| Compound | Symmetry | System | experiment | Functional | Result |
|---|---|---|---|---|---|
| PoO2 | Pbca, #61 | - | - | r²SCAN | net spin moment 0.0 μB/atom |
| CoNi3 | P-3m1 | (0001) surface, slab: large | - | RPBE | RPBE adsorption energy of O 0.48 eV |
| Cs6W2O9 | Fm-3m | - | - | HSE06 | calculated Eg 3.0 eV |
| Ba16LaBi8In7O48 | Fm-3m, #225 | - | - | r2SCANh | net spin moment 0.0 μB/atom |
| TlInTaWO6 | Imma | (213) surface | - | r²SCAN | surface energy 0.8 J/m^2 |
| ScTi8B18 | P6/mmm, #191 | O interstitial (O_i) | - | r²SCAN | binding energy (BE) of one additional O atom -1.69 eV; relaxation volume of one O interstitial 11.0 Å³; O-induced change in net cell magnetic moment (one atom added) 0.00 μB |
| CF-type CaAl2O4 | - | - | CaAl2O4 (P21/c): volume 12.76 Å³/atom (diffraction) | PBE0 | volume 9 A^3/atom |
| V2MoO8 | P21/m | - | - | r2SCAN+U | shear elastic modulus 28 GPa; Young's modulus 71 GPa |
| Ca2HfZrN4 | P2/m, #10 | neutral N vacancy (V_N), N-rich chemical potentials | - | r²SCAN | energy of formation 3.4 eV |
| Ta3NbMn4Co8Sb8 | C2, #5 | - | - | r²SCAN | volume 17 A^3/atom |
| Pd4Al3Ge (11-23) | R3, #146 | - | - | r²SCAN | surface energy 1.4 J/m^2 |
| AgIn7V7O28(ClO4) | P1, #1 | - | - | r2SCANh | net spin moment 0.0 μB/atom |